{"formula": "rhombohedral Mo1 N2 Ru1", "sg": "R3̄m, no. 166", "xc": "PET-OMat-S (machine-learned potential)", "volume [Å³ per atom]": 9.8}
{"formula": "tetragonal Ge2 O6 Ti1 Zr1", "sg": "I4mm, no. 107", "xc": "GGA-PBEsol", "volume [Å³ per atom]": 13.2}
{"formula": "monoclinic Ge1 O8 Sc4", "sg": "C2/m, no. 12", "xc": "SevenNet-l3i5+D3(BJ) (machine-learned potential)", "modulus of rigidity (Hill average) [GPa]": 50.86, "Young's modulus (Voigt–Reuss–Hill average) [GPa]": 134.3, "Poisson's ratio (Voigt–Reuss–Hill average)": 0.320, "longitudinal acoustic velocity (polycrystalline average) [km s⁻¹]": 6.900, "polycrystalline transverse sound velocity [km s⁻¹]": 3.551, "Debye temperature (elastic) [K]": 516.5}
{"formula": "half-Heusler LuPtSb", "xc": "PBE0", "theoretical Eg (direct) [eV]": 1.300}
{"formula": "monoclinic Mo3 Re1 S8", "sg": "Pm, no. 6", "case": "(001) in-plane biaxial strain of +1.6%", "xc": "GFN1-xTB (tight binding)", "remark": "doubtful: it relaxed to a cell whose proportions differ from the given one's by over 8%", "density of electronic states g(E) within roughly 0.4 eV on either side of the Fermi level [states/eV per atom]": 0.233, "strain energy Es [meV atom⁻¹]": 4.916, "avg. in-plane stress (+ = tension) [GPa]": 2.787}
{"formula": "InBNP", "sg": "P3m1", "xc": "PBE+D4", "incompressibility [GPa]": 132}
{"formula": "monoclinic Al1 Ga2 N6 Sc3", "sg": "C2/m, no. 12", "xc": "PET-MAD-S 1.6 (machine-learned potential)", "formation enthalpy [eV per atom]": -1.38}
{"formula": "tetragonal Al1 Ga1 N2", "sg": "P4/mmm, no. 123", "case": "under uniaxial strain of +0.5% in the [110] direction", "xc": "PBE+D3(BJ)", "static dielectric constant ε0": 30.7}
{"formula": "orthorhombic Al1 Cu1 Li2 N2", "sg": "Pmn2₁, no. 31", "xc": "PET-MAD-S 1.6 (machine-learned potential)", "modulus of rigidity (Hill average) [GPa]": 76.22, "Young's modulus (Voigt–Reuss–Hill average) [GPa]": 189.3, "Poisson's ratio (Voigt–Reuss–Hill average)": 0.242, "longitudinal acoustic velocity (polycrystalline average) [km s⁻¹]": 7.549, "polycrystalline transverse sound velocity [km s⁻¹]": 4.407, "Debye temperature (elastic) [K]": 691.0}
{"formula": "CaInNH2", "sg": "P-6m2", "case": "at 3 GPa", "xc": "LDA (VWN)", "theoretical Eg (direct) [eV]": 0.622}
{"formula": "SnZnO2", "sg": "R-3m", "case": "at 12 GPa", "xc": "GGA-PBEsol", "density of electronic states g(E) within roughly 0.2 eV on either side of the Fermi level [states/eV per atom]": 0.147}
{"formula": "alpha-MoO₃", "sg": "Pnma, no. 62", "xc": "rVV10", "E − E(P21/c) [meV atom⁻¹]": 25.77}
{"formula": "cubic Al4 As3 Sb1", "sg": "P4̄3m, no. 215", "xc": "PET-MAD-S 1.6 (machine-learned potential)", "volume [Å³ per atom]": 24.5}
{"formula": "Cs2LiSbI6", "sg": "Fm-3m", "xc": "GGA-PBEsol", "CBM effective mass [m0]": 0.33}
{"formula": "Bi1 Sb3 Te6", "case": "2D sheet, under an in-plane biaxial strain of +2%", "xc": "HSEsol", "IP [eV]": 5.62}
{"formula": "Sr2HfNbO6", "sg": "P4/mmm", "xc": "GGA-PBEsol", "formation enthalpy [eV per atom]": -3.19}
{"formula": "Ge2Sn3SiN8", "sg": "Pm", "case": "+1.5% biaxial strain in the (100) plane, other dimensions held", "xc": "GGA-PBE", "strain energy Es [meV atom⁻¹]": 6.343, "avg. in-plane stress (+ = tension) [GPa]": 4.788}
{"formula": "CaAg2GeO4", "sg": "I-42m", "case": "+2.4% uniaxial strain along [100]", "xc": "PBE0@PBE", "theoretical Eg (direct) [eV]": 2.652}
{"formula": "Rb2TeO3", "sg": "C2/m", "xc": "GLLB-SC", "theoretical Eg (direct) [eV]": 6.164}
{"formula": "monoclinic Mg4 O8 Si1 Sn1", "sg": "C2/m, no. 12", "xc": "GGA-PBE", "CBM effective mass [m0]": 0.33}
{"formula": "h-BN", "sg": "P6₃/mmc, no. 194", "case": "(0001) in-plane biaxial strain of +1.5%", "xc": "GW (G0W0@PBE)", "theoretical Eg (direct) [eV]": 4.960, "lab value": "BN (hexagonal (layered), P63/mmc): smallest direct gap = 6.42 eV (film, 300 K, photocurrent excitation spectroscopy)"}
{"formula": "monoclinic Ge1 Ni2 Si1", "sg": "P2₁/m, no. 11", "case": "under 2 GPa pressure", "xc": "GGA-PBE", "unit-cell parameter a [angstrom]": 5.273, "lattice parameter b [angstrom]": 3.391, "c-axis length [angstrom]": 5.733, "D_calc [g cm⁻³]": 7.066, "average nearest-neighbour interatomic distance [angstrom]": 2.309, "minimum distance from Ni to its nearest neighbors [angstrom]": 2.280}
{"formula": "rhombohedral Li2 Nb1 O6 Ta1", "sg": "R3̄, no. 148", "case": "under 8 GPa pressure", "xc": "mBJ", "theoretical Eg (direct) [eV]": 4.154}
{"formula": "monoclinic Cu3 Ni2", "sg": "C2/m, no. 12", "case": "(001) in-plane biaxial strain of -1.2%", "xc": "GGA-PBE", "unit-cell parameter a [angstrom]": 7.860, "lattice parameter b [angstrom]": 3.548, "c-axis length [angstrom]": 5.610, "D_calc [g cm⁻³]": 9.023, "average nearest-neighbour interatomic distance [angstrom]": 2.492, "minimum distance from Cu to its nearest neighbors [angstrom]": 2.496}